Simulation summary

As measured, unstrained NaNbO3 (Pbcm) has a smallest direct gap of 4.45 eV (295 K, spectroscopic ellipsometry). Calculations on T1-phase NaNbO3 (Cmcm) (-3% biaxial strain in the (001) plane) with HSE06@PBE yield a calculated smallest direct gap of 3.648 eV.